Formula, Symmetry, System, Method, Remark, Result, expt.
ZnNi4Sc5, P4/mmm, -, SevenNet-0 (machine-learned potential), without LO-TO splitting, highest phonon wavenumber at q = 0 (without LO–TO splitting) 212 cm^-1, -
Rh2NiFe7Ta2, P2_1, middle pair, HSE12s, -, N(E) within ~0.4 eV of EF 0.401 states/eV per atom; spin polarization near EF -42.42 %; net spin magnetic moment per cell 43.62 μB; highest spin moment of any atom 3.307 μB, -
Ga3Co2V, P4/mmm, -, r2SCAN, -, cell volume per atom 12.3 A^3/atom, -
InAgAu2, I-4m2, -, r2SCAN, -, N(E) within ~0.2 eV of EF 0.278 states/eV per atom; ⟨vF⟩ 11.54 10⁵ m/s, -
Au4Ta, C2/m, "substitutional vanadium on the Ta site, 1 in 6", PBEsol, -, substitutional energy -0.26 eV, -
β-Cr2N, P-31m, "(10-10) surface, 16.3 Å film", r2SCAN, -, N(E) within ~0.2 eV of EF 0.899 states/eV per atom, -
AlZnCuSc, F-43m, "neutral Sc on the Cu site (Sc_Cu), 32-atom cell, from the pure elements", LDA, doubtful: it includes the strain energy of another functional's geometry, energy of formation 1.27 eV, -
MoGe2, P6_222, -, PBEsol, -, cell volume per atom 14.8 A^3/atom, MoGe2 (Pnma): volume = 15.65 Å³/atom (diffraction)
orthorhombic IrSi(110), -, 9.8 Å film, LDA, doubtful: it includes the strain energy of another functional's geometry, specific surface energy 2.58 J m-2, -
CsBr3(11-20), R-3m, 6.4 Å film, HISS+SOC, -, computed energy band gap 3.71 eV, -
Zn2BeSTe2, P6_3mc, "substitutional Cl on the S site (Cl_S), 1 in 8", PBEsol, "doubtful: the moment doesn't fit the electron count, so bands are partly filled on this k-mesh", net spin magnetic moment per cell 0.555 μB; highest spin moment of any atom 0.029 μB, -
In2Ba3Sb4, C2/m, -, MACE-MPA-0 (machine-learned potential), -, enthalpy of formation -0.74 eV per atom, -
Ga3Nb4Ta, C2/c, "neutral Nb-site vacancy (V_Nb), 32-atom cell, from the pure elements", optB88-vdW, doubtful: it includes the strain energy of another functional's geometry, energy of formation 2.61 eV, -
HfMo2, Fd-3m, "neutral H interstitial, 24-atom cell, Hf-rich", PET-OMat-S (machine-learned potential), -, energy of formation -0.14 eV, -
Cu8BaP4, P-1, -, r²SCAN+SOC, -, N(E) within ~0.4 eV of EF 0.302 states/eV per atom, -
Y2RuF2, I4/mmm, -, PBEsol, without LO-TO splitting, highest phonon wavenumber at q = 0 (without LO–TO splitting) 410 cm^-1, -
NaFeGe2O6, C2/c, -, r²SCAN+rVV10, not the ground state, highest spin moment of any atom 4.047 μB, "ordered moment = 2.55 μB (monoclinic pyroxene, for Fe, 1.6 K, incommensurate helical model, not yet saturated, neutron powder diffraction)"
RhIr2(0001), P-3m1, 6.6 Å film, HSE06, -, E_vac − EF 5.29 eV, -
RuIn3, -, "(100) film, about 10 Å thick, with Al for the outermost In", r2SCAN, -, E_vac − EF 4.32 eV, -
ilmenite NbLiO3, -, "substitutional Re on the Nb site (Re_Nb), 1 in 8", r2SCAN, "doubtful: the run may have ended in a false, metastable or unconverged electronic or spin state", substitutional energy 5.47 eV, -
PtSnZrS6, Cm, "2D slab, 2 layers", r2SCAN, -, electron affinity 5.18 eV, -
chalcopyrite CdGeAs2, I-42d, "substitutional Lu on the Cd site (Lu_Cd), 1 in 8", HSE06, -, computed max. energy gap near EF 0.537 eV; computed occupied-unoccupied gap 0.000 eV, undoped CdGeAs2 (I-42d): band gap = 0.57 eV
Ir3W, Pm-3m, "neutral O interstitial (O_i), 32-atom cell", HSE06, -, N(E) within ~0.4 eV of EF 0.493 states/eV per atom, -
Ti2Zr3HfN4, Cm, -, r2SCAN, -, mass density 7.496 g cm⁻³; average nearest-neighbor distance 2.116 Å; unit-cell edge length a 10.14 Å; lattice parameter b 4.664 Å; c-axis lattice parameter 6.202 Å; conventional unit cell angle β 114.2 degrees, -
Zr4Sb2AsP, P-3m1, "(11-20) surface, 3.8 Å film", PBEsol, -, average nearest-neighbor distance 2.632 Å; distance between the top and bottom atomic planes of the slab 3.188 Å; closest atom–atom distance 2.512 Å, -
Zr2Ti2CN3, R3m, -, WC, -, N(E) within ~0.2 eV of EF 0.335 states/eV per atom, -
ScTiPd6, P4/mmm, "neutral Pd vacancy (next to 8 Pd and 4 Ti), 32-atom cell", optB88-vdW, doubtful, N(E) within ~0.4 eV of EF 0.461 states/eV per atom, -
ZnHg2CdS4, P3m1, "substitutional Bi on the Cd site (Bi_Cd), 1 in 4", PET-MAD-S 1.6+D3(BJ) (machine-learned potential), -, substitutional energy 1.84 eV, -
Pd2Bi, P-62m, "Ag substituting for Pd (13-fold site), 1 in 18", r²SCAN+rVV10, doubtful: it includes the strain energy of another functional's geometry, substitutional energy 0.59 eV, -
ZnCuY(10-10), P-62m, 12.2 Å film, vdW-DF2, doubtful: it includes the strain energy of another functional's geometry, specific surface energy 1.15 J m-2, -
Al4SrBaGe4, Cmmm, -, r2SCAN, doubtful: it relaxed to a cell whose proportions differ from the given one's by over 8%, incompressibility 51 GPa, -
Pt5ScAs, P4/mmm, -, PBEsol, -, cell volume per atom 15.9 A^3/atom, -